{"formula": "Sc₃Pd₂Cu intermetallic", "sg": "P3̄m1", "xc": "r²SCAN", "density of states within about 0.4 eV of the Fermi level [states/eV per atom]": 0.662, "shear modulus (Hill average) [GPa]": 37.94, "Young's modulus (Hill average) [GPa]": 102.3, "elastic constant C11 [GPa]": 166.2, "elastic constant C12 [GPa]": 87.86, "elastic constant C13 [GPa]": 83.07}
{"formula": "HfZr6In", "sg": "Amm2", "xc": "GGA-PBEsol", "density of states within about 0.4 eV of the Fermi level [states/eV per atom]": 1.217}
{"formula": "IrIn₂ intermetallic", "sg": "Fddd", "case": "+3% biaxial strain in the (001) plane, other dimensions held", "xc": "r2SCAN+SOC", "density of states within about 0.4 eV of the Fermi level [states/eV per atom]": 0.566}
{"formula": "titanium gallium carbide (Ti₈GaC₄)", "sg": "I4/m", "xc": "mBEEF", "density of states within about 0.4 eV of the Fermi level [states/eV per atom]": 0.577}
{"formula": "Hf₂S₃Se", "sg": "R3m", "case": "on the lattice of Mo2S3Se", "xc": "r2SCAN+D3(BJ)", "density of states within about 0.4 eV of the Fermi level [states/eV per atom]": 0.387}
{"formula": "TaTi2O6", "sg": "P-31m", "case": "P-31m order with 67% unlike pairs", "xc": "GGA-PBEsol", "density of states within about 0.4 eV of the Fermi level [states/eV per atom]": 0.569, "spin polarisation near the Fermi level [%]": 19.09, "largest spin moment on one atom [μB]": 0.211}
{"formula": "MoWCr₄ intermetallic", "sg": "Pmma", "xc": "TM", "density of states within about 0.4 eV of the Fermi level [states/eV per atom]": 1.264}
{"formula": "SrCa₂Cr₃Ni₃P₆", "sg": "F222", "case": "at 9 GPa", "xc": "LAK", "density of states within about 0.4 eV of the Fermi level [states/eV per atom]": 0.501}
{"formula": "Cr4SbP7", "sg": "P1", "case": "at 5 GPa", "xc": "r²SCAN", "density of states within about 0.4 eV of the Fermi level [states/eV per atom]": 0.379}
{"formula": "hafnium molybdenum chromium nitride (HfMo₃Cr₂N₆)", "sg": "P3m1", "xc": "rSCAN", "density of states within about 0.4 eV of the Fermi level [states/eV per atom]": 0.557}
{"formula": "Ru2VO6", "sg": "P42/mnm", "xc": "HSE", "density of states within about 0.4 eV of the Fermi level [states/eV per atom]": 0.259, "shear modulus (Hill average) [GPa]": 108.5, "Young's modulus (Hill average) [GPa]": 290.0, "elastic constant C11 [GPa]": 371.8, "elastic constant C12 [GPa]": 269.2, "elastic constant C13 [GPa]": 258.3}
{"formula": "Zr3TaSe8", "sg": "R-3m", "xc": "r²SCAN", "density of states within about 0.4 eV of the Fermi level [states/eV per atom]": 0.321}
{"formula": "Hf₂TiPd₂Ni₂Sb₄", "sg": "Pm", "xc": "GGA-PBEsol", "density of states within about 0.4 eV of the Fermi level [states/eV per atom]": 0.418}
{"formula": "AgCuIn intermetallic", "sg": "P6̄m2", "xc": "GGA-PBEsol", "density of states within about 0.4 eV of the Fermi level [states/eV per atom]": 0.233}
{"formula": "Mg3PdAu5Zn3", "sg": "Imm2", "case": "+1.5% uniaxial strain along [100]", "xc": "r²SCAN", "density of states within about 0.4 eV of the Fermi level [states/eV per atom]": 0.251, "energy relative to the unstrained cell [meV/atom]": 0.896, "uniaxial stress, positive in tension [GPa]": 0.929}
{"formula": "iron niobium sulfide (FeNb₂S₆)", "sg": "Cc", "xc": "mTASK", "density of states within about 0.4 eV of the Fermi level [states/eV per atom]": 0.197, "spin polarisation near the Fermi level [%]": 50.16, "largest spin moment on one atom [μB]": 2.191}
{"formula": "Ti₃Au₃Zn₃Al₂Ga", "sg": "P1̄", "xc": "optB88-vdW", "density of states within about 0.4 eV of the Fermi level [states/eV per atom]": 0.619}
{"formula": "Ag₂As₂S₇", "sg": "C2/m", "case": "on the lattice of Ag2P2S7", "xc": "TPSS", "density of states within about 0.4 eV of the Fermi level [states/eV per atom]": 0.540}
{"formula": "InBi4Se7", "sg": "P-3m1", "xc": "HISS+SOC", "remark": "doubtful: the average over energy may be far from the value at the Fermi level itself, and can even change the other way", "density of states within about 0.4 eV of the Fermi level [states/eV per atom]": 0.269}
{"formula": "Ga₆IrTeSe", "sg": "P6̄2c", "xc": "LDA", "remark": "doubtful", "density of states within about 0.4 eV of the Fermi level [states/eV per atom]": 0.321}
{"formula": "iron lithium zinc germanide (Fe₈Li₃ZnGe₄)", "sg": "I4/mmm", "xc": "GAM", "density of states within about 0.4 eV of the Fermi level [states/eV per atom]": 0.873, "spin polarisation near the Fermi level [%]": -62.58, "largest spin moment on one atom [μB]": 2.775}
{"formula": "UAu₂ intermetallic", "sg": "Cmmm", "case": "+3% biaxial strain in the (001) plane, other dimensions held", "experimental value": "unstrained UAu2 (P6/mmm): ordered moment 1 μB (for U, 2 K, magnetometry and neutron diffraction)", "xc": "GGA-PBEsol", "density of states within about 0.4 eV of the Fermi level [states/eV per atom]": 1.635, "largest spin moment on one atom [μB]": 2.274, "mean in-plane stress, positive in tension [GPa]": 9.528}
{"formula": "Zr3Sc3Rh4In6", "sg": "Amm2", "case": "at 4 GPa", "xc": "GGA-PBEsol", "density of states within about 0.4 eV of the Fermi level [states/eV per atom]": 0.574}
{"formula": "CaBi₄O₆Br₂", "sg": "I4/mmm", "xc": "r²SCAN", "density of states within about 0.4 eV of the Fermi level [states/eV per atom]": 0.118}